Task: estimate the GGA-PBEsol result for Au4In (space group P-6m2).
Answer: DOS near EF (about ±0.2 eV) 0.287 states/eV per atom

Q: What does r²SCAN give for In4B2As3Sb3 (space group C2)?
A: The average of the 4 shortest interatomic distances from the B site is 2.234 Å.

Q: What does GGA-PBE give for bunsenite (nickel monoxide) (at 10 GPa) (remark: doubtful)?
A: The DOS near EF (about ±0.2 eV) is 0.908 states/eV per atom and the mean carrier speed at the Fermi energy is 4.206 10⁵ m/s.

Task: estimate the PET-MAD-S 1.6 (machine-learned potential) result for B1 thallous chloride.
Answer: V/N 33.4 Å³ per atom
Measurements on TlCl (Pm-3m) find a volume of 29.68 Å³/atom (diffraction).

Task: estimate the GGA-PBEsol result for WMoO6 (space group P4cc) (at 7.5 GPa).
Answer: a-axis length 5.066 Å, unit cell dimension c 7.755 Å, density 6.270 g/cm3, average nearest-neighbour interatomic distance 1.812 Å, smallest first-neighbour distance of molybdenum 1.719 Å and first-shell Mo bond distance (max.) 1.879 Å

Q: What does PBE+D3(BJ) give for demicheleite-(Br) (bismuth sulfide bromide) (space group Pnma) (-3% biaxial strain in the (100) plane)?
A: The strain energy is 10.27 meV per atom and the average in-plane stress (tensile positive) is -2.168 GPa.

Task: estimate the r2SCAN+rVV10 result for ScIn2AlO6 (space group P-6m2).
Answer: elastic modulus C33 298.8 GPa, elastic modulus C44 88.28 GPa, Voigt-Reuss-Hill Poisson ratio ν_VRH 0.323, longitudinal wave speed cL in a polycrystal 7.221 km/s, shear sound speed (polycrystalline) 3.693 km/s and θD^el 541.3 K

Q: What does GGA-PBEsol give for β-NaS (space group P63/mmc) (+2% biaxial strain in the (0001) plane)?
A: The calculated electronic band gap is 1.27 eV.

Q: What does GGA-PBE give for rocksalt yttrium monosulfide (space group Fm-3m)?
A: The DOS near EF (about ±0.2 eV) is 0.461 states/eV per atom, the mean carrier speed at the Fermi energy is 8.638 10⁵ m/s, the polarization-averaged intraband plasma energy is 6.945 eV and the (ρλ)_avg over directions is 9.725 10⁻¹⁶ Ω m².

Task: estimate the GGA-PBE result for GeSiS2Se2 (space group P1) (P1 order with 67% unlike pairs).
Answer: calculated electronic band gap 1.52 eV

Task: estimate the WC result for Ta2NbMoP4 (space group P3m1) (+3% biaxial strain in the (0001) plane).
Answer: V/N 15.9 Å³ per atom

Q: What does r²SCAN give for NiAuSn8 (space group C222) (-1% biaxial strain in the (001) plane)?
A: The DOS near EF (about ±0.2 eV) is 0.358 states/eV per atom, the strain energy is 2.247 meV per atom and the average in-plane stress (tensile positive) is -1.512 GPa.

Q: What does GGA-PBE give for TiWO5 (space group Pmn21) (-1.5% biaxial strain in the (100) plane)?
A: The electron band mass is 0.66 mₑ.

Task: estimate the GGA-PBEsol result for Sn3N4 (space group I-43d) (remark: without LO-TO splitting).
Answer: highest-frequency Γ mode without LO–TO splitting 698 cm^-1

Q: What does PW91 give for SrPbTiSnO6 (space group Pmmm)?
A: The V/N is 13.1 Å³ per atom.

Q: What does GGA-PBE give for aluminium niobate (space group Cmmm)?
A: The shear sound speed (polycrystalline) is 4.787 km/s and the θD^el is 721.5 K.